First-principles data

Formula	Space group	System	Functional	Remark	Result	experiment
HgHfCl6	R-3	ε_[0001] = +1.5%, uniaxial	r2SCAN meta-GGA	-	elastic strain energy 0.659 meV per atom; uniaxial stress (tension positive) 0.558 GPa	-
RbCdCl3	P63/mmc	-1.5% biaxial strain in the (10-10) plane	r2SCAN meta-GGA	-	elastic strain energy 1.589 meV per atom; average in-plane normal stress (+ tensile, − compressive) -0.601 GPa	-
LaIrSn3	I4mm	-	HSE06 hybrid DFT	-	mean atomic volume 25.0 Å³/atom	-
MgZrPdZn	F-43m	-	DFT (PBEsol)	-	enthalpy of formation -0.49 eV per atom	-
L10 MnPd	-	-	PET-OMat-S (machine-learned potential)	not the ground state	mean atomic volume 15.2 Å³/atom	volume = 14.84 Å³/atom (diffraction)
LuGa2Ge2	I4/mmm	-	BEEF-vdW	doubtful: it includes the strain energy of another functional's geometry	enthalpy of formation -0.06 eV per atom	-
CaTl2I4	C2/m	-	DFT (PBEsol)	-	enthalpy of formation -1.18 eV per atom	-
Si7C5	P31m	-	PET-OMAD-S (machine-learned potential)	-	enthalpy of formation -0.04 eV per atom	-
Ca2Pd3Ge	R-3m	-	SevenNet-0 (machine-learned potential)	-	enthalpy of formation -0.81 eV per atom	-
CsRbHOCl	P1	+1.5% biaxial strain in (001), no Poisson relaxation	G0W0+BSE	-	exciton binding energy (lowest direct state) 1.137 eV; photon energy of the first optically allowed exciton resonance 4.918 eV; n at 589 nm including e–h interaction 1.611	-
ordered Mg0.75Hg0.25S	Cmmm	-	HSEsol	-	calculated lowest direct bandgap 1.044 eV	-
Sc3CoAl3Ge2	P-62m	+1.5% biaxial strain in (10-10), no Poisson relaxation	r2SCAN meta-GGA	-	lowest Γ-point phonon frequency excluding acoustic modes (imaginary reported as negative) 166.9 cm^-1	-